Simulation summary

We ran HSE06+D3(BJ) on C₁₀H₁₁NTe in P1̄ (at 2 GPa) and found that its average electron effective mass is 1.57 m_e.
We ran r2SCAN on MgNi2Te3 in P6322 and found that its D(E) averaged from about 0.4 eV below to about 0.4 eV above EF is 0.583 states/eV per atom.
We ran r2SCAN on CrGa₂Ir₂NiTi₂ in P4̄m2 (remark: doubtful) and found that its lowest zone-center optical phonon frequency (negative if imaginary) is 93.82 cm-1.
Measurements on unstrained TiPt3 (P-3m1) find a volume of 14.61 Å³/atom (diffraction). When D024 TiPt3 in P63/mmc (+1.5% biaxial strain in the (10-10) plane) is calculated with PET-OMAD-S (machine-learned potential), the atomic volume is 15.1 A^3/atom.
When Sc6Sn2O in P-3m1 is calculated with SevenNet-0 (machine-learned potential), the lowest zone-center optical phonon frequency (negative if imaginary) is 61.56 cm-1.
When Ag₂Ba₂InS₂Se₄Y in C2/m (+0.75% uniaxial strain along [100]) is calculated with r2SCAN, the harmonic average of the effective mass of holes over crystal directions is 0.523 m_e, the strain energy is 0.256 meV atom⁻¹ and the σ (uniaxial, tension positive) is 0.420 GPa.
We ran PBEsol on Pb3MgS4 in P4/mmm (remark: doubtful: the gap is so narrow that the bands may be inverted) and found that its average electron effective mass is 0.14 m_e.
When BGeNi₄ in P4/mmm is calculated with HSE06, the lowest zone-center optical phonon frequency (negative if imaginary) is 128.1 cm-1.
We ran vdW-DF-cx on FeI₃ in R3̄ and found that its net magnetic moment μ is 1.11 μB per atom.
We ran SevenNet-0 (machine-learned potential) on LiLuRhSb in F4̄3m and found that its atomic volume is 17.8 A^3/atom.
When S₄Se₄SiSn₃ in P2/m (+0.75% biaxial strain in the (100) plane) is calculated with HLE17, the average electron effective mass is 0.52 m_e.
When Fe5Ge3 in I4/mcm is calculated with SevenNet-l3i5 (machine-learned potential), the atomic volume is 12.7 A^3/atom.
We ran MACE-MPA-0 (machine-learned potential) on Al₆Ga₂Rh in P6̄2m and found that its lowest zone-center optical phonon frequency (negative if imaginary) is 88.81 cm-1.
When Au₄Pd₃Ti₂ in C2/m is calculated with PBEsol, the atomic volume is 15.6 A^3/atom.
When AlGaO₂Sc₆ in Fmmm (-0.5% uniaxial strain along [010]) is calculated with PBEsol, the atomic volume is 16.5 A^3/atom.
When V4SnC2Se in P-6m2 is calculated with WC, the D(E) averaged from about 0.2 eV below to about 0.2 eV above EF is 0.720 states/eV per atom.
When Hg₃Se₄Zn in Amm2 (+1.5% biaxial strain in the (100) plane) is calculated with PBEsol, the atomic volume is 27.6 A^3/atom.
When Si2HCl5 in P21/c is calculated with r2SCAN (remark: doubtful: it includes the strain energy of another functional's geometry), the formation enthalpy is -1.10 eV atom⁻¹.
When Be₂HgSTe₄Zn₂ in P1 is calculated with HSE06, the calculated minimum direct band gap is 2.435 eV.
We ran DD-RSH-CAM on AsMnNaO₄ in I4̄ (spins up-up-down) and found that its calculated energy gap is 6.10 eV.
When Co3Pt (phase not stated) is measured, the magnetic anisotropy constant is 2 MJ/m³ (298 K). We ran PBEsol on Co₃Pt in Imm2 and found that its D(E) averaged from about 0.2 eV below to about 0.2 eV above EF is 0.860 states/eV per atom, its Fermi-surface average of vF is 3.500 10⁵ m/s, its spin polarization ratio near the Fermi energy is -61.45 %, its maximum spin magnetic moment on a single atom is 1.729 μB, its magneto-crystalline anisotropy energy per atom (positive values indicate an easy axis) is 0.521 meV atom⁻¹ and its E_MCA/V (easy axis positive) is 7.125 MJ/m³.
When CoF₆Ge₂ in P1̄ (on the lattice of CrGe2F6) is calculated with HSE06, the maximum spin magnetic moment on a single atom is 2.792 μB.
When EuGe₂NiSn in I4mm is calculated with SevenNet-l3i5 (machine-learned potential), the atomic volume is 20.7 A^3/atom.
We ran PBEsol+DMFT on AlNi₆Te₂ in I4mm and found that its largest paramagnetic-state d-shell local moment at long times is 0.124 μB, its instantaneous d-shell moment (maximum over sites) is 1.004 μB and its ratio of the quasiparticle effective mass to the band mass is 1.453.
We ran HSE06 on MgMn₂O₅Sn₂ in Cm (remark: not the ground state) and found that its net magnetic moment μ is 1.00 μB per atom.
We ran r2SCAN on Ba5Sr3Ca2Zn2 in I4mm (I4mm order with 29% unlike pairs) and found that its density ρ is 3.324 g/cm³, its nearest-neighbor distance averaged over all atoms is 3.782 angstrom, its lattice parameter a is 5.832 angstrom and its c-axis length is 34.09 angstrom.
We ran LAK on MnMoO4 in P4/nbm (on the lattice of CaMoO4) and found that its calculated energy gap is 2.14 eV.
Experiment gives Ge (P43212) a bulk modulus of 76 GPa (Ge-III, st12, pressure derivative fixed at 5, compression). We ran PBEsol on Ge-III and found that its compression modulus is 60 GPa.
When SSe₆TeV₄ in Cm is calculated with r²SCAN+D3(BJ), the net magnetic moment μ is 0.33 μB per atom.
We ran r2SCAN on Al₃Fe₂Ni in P4/mmm and found that its net magnetic moment μ is 0.17 μB per atom.
We ran r2SCAN on AuCu₂In₂Ni₃ in Amm2 and found that its density ρ is 10.81 g/cm³, its nearest-neighbor distance averaged over all atoms is 2.590 angstrom, its lattice parameter a is 4.348 angstrom, its lattice parameter b is 5.551 angstrom, its c-axis length is 9.291 angstrom and its mean bond length between the In site and its 12 nearest neighbours is 2.731 angstrom.
When C10H8Br2Cl2N2Pt in P-1 is calculated with r2SCAN (remark: doubtful), the harmonic average of the effective mass of holes over crystal directions is 3.754 m_e.